TM gives Sc6TeSe in Amm2 a ΔH_f of -0.76 eV per atom. HISS predicts that the (10-10) surface of Hf4In2BN in P-3m1 (14.4-Å-thick slab) (remark: doubtful: it includes the strain energy of another functional's geometry) has an E_surf of 2.46 J/m^2. r²SCAN predicts that the (10-10) surface of YbHg3 in P63/mmc (11.2 Å film) has an E_surf of 0.60 J/m^2. r2SCAN+SOC predicts that Sn3As2S6 in P-3 has a hole conductivity effective mass (directional harmonic mean) of 0.226 mₑ. BEEF-vdW predicts that a Li substitutional on Al (LiAl) in Cu2Sb-type MnAlGe in P4/nmm (1/8 substitution) (remark: doubtful: it includes the strain energy of another functional's geometry) has a ΔE_sub of -0.13 eV. HSE06 gives the (100) surface of PtAu3 in I4/mmm (8.2-Å-thick slab) (remark: doubtful: it includes the strain energy of another functional's geometry) an E_surf of 1.22 J/m^2. GGA-PBEsol gives a Pb substitutional on Sn (PbSn) in SnGe4SSe4 in R3m (1/4 substitution) an a-axis lattice constant of 3.944 Å, a c-axis length of 49.86 Å, a mean distance between the dopant and its 3 nearest neighbours of 2.810 Å and a ΔV/V (per-atom volumes) of 0.417 %. LDA gives a neutral Ru vacancy in MgSc2Ru4Al in P4/mmm (32-atom cell) a mean density of states in a window of roughly ±0.4 eV centred on E_F of 1.002 states/eV per atom. r2SCAN+D3(BJ) gives Mg2VBr6 in C2/m a ΔH_f of -1.75 eV per atom. HSE06 gives Y2Sc4O9 in Cm a calculated largest spacing between adjacent energy levels near the Fermi level of 5.315 eV and a calculated E_gap (HOMO-LUMO) of 5.315 eV. r2SCAN+D3(BJ) gives a two-dimensional crystal of BiSbSeTe2 in R-3m (1-layer) (remark: doubtful) a CBM depth below vacuum of 4.31 eV. r²SCAN gives the (110) surface of TaNb2Mn3 in P4/mmm (6.4-Å-thick slab) a net spin moment of 0.71 μ_B/atom. PBEsol+DMFT gives the (100) surface of CrCo5 in C2/m (11.0-Å-thick slab) a largest paramagnetic-state d-shell local moment at long times of 0.652 Bohr magnetons, a largest instantaneous d-shell magnetic moment of 2.192 Bohr magnetons and a quasiparticle mass enhancement of 1.873. HSE06 predicts that the (001) surface of Zr2CuSi4 in Cmcm (5.5-Å-thick slab) has an electron work function of 4.34 eV. GGA-PBEsol predicts that Cs5CuAs2 in R-3m has a hole conductivity effective mass (directional harmonic mean) of 0.710 mₑ, a G_VRH of 6.38 GPa, a VRH-averaged elastic modulus E of 17.00 GPa, an elastic constant C11 of 30.67 GPa and an elastic constant C12 of 13.96 GPa. HSE06 predicts that the (010) surface of RuRh2Co2Al5 in Cm (4.1-Å-thick slab) has a mean density of states in a window of roughly ±0.2 eV centred on E_F of 0.322 states/eV per atom, a spin polarization near E_F of 14.77 % and a largest local spin magnetic moment μ_spin of 1.865 Bohr magnetons. r²SCAN predicts that the (10-10) surface of 2H-CuAlO2 in P63/mmc (7.4 Å film) has an E_surf of 1.15 J/m^2. optB88-vdW gives a Zr substitutional on Sn (ZrSn) in zeta′-Au5Sn (1/4 substitution) (remark: doubtful: it includes the strain energy of another functional's geometry) a ΔE_sub of -2.20 eV. HSE06 gives Te substituting for As (next to 3 Ga and 1 In) in InGa2PAs2 in Cm (1 in 12) a calculated largest spacing between adjacent energy levels near the Fermi level of 1.034 eV and a calculated E_gap (HOMO-LUMO) of 0.000 eV. GGA-PBEsol predicts that CoNiAl12 in P-1 has a V/N of 15.2 Å3/atom. r²SCAN gives Ag2SnTe3 in Cc a ΔH_f of -0.16 eV per atom. AM05 gives ScTaFe4 in F-43m a mean density of states in a window of roughly ±0.4 eV centred on E_F of 0.910 states/eV per atom, a spin polarization near E_F of -7.29 % and a largest local spin magnetic moment μ_spin of 1.868 Bohr magnetons. Experiment gives ScTaFe4 (alloy, P63/mmc) an ordered moment of 0.32 μB (for Fe, 1.5 K, neutron powder diffraction). GGA-PBEsol predicts that a neutral Pb vacancy (VPb) in Sc2PbZrO6 in Pmn2_1 (40-site supercell, all Δμ = 0 relative to the elemental phases) has a formation energy of 3.12 eV. r²SCAN gives Ag3Te2 in P-42_1m an a-axis lattice constant of 7.126 Å, a c-axis length of 5.171 Å, a density of 7.320 g/cm³, an avg. NN distance r_NN of 2.836 Å and a minimum distance between any two atoms of 2.820 Å.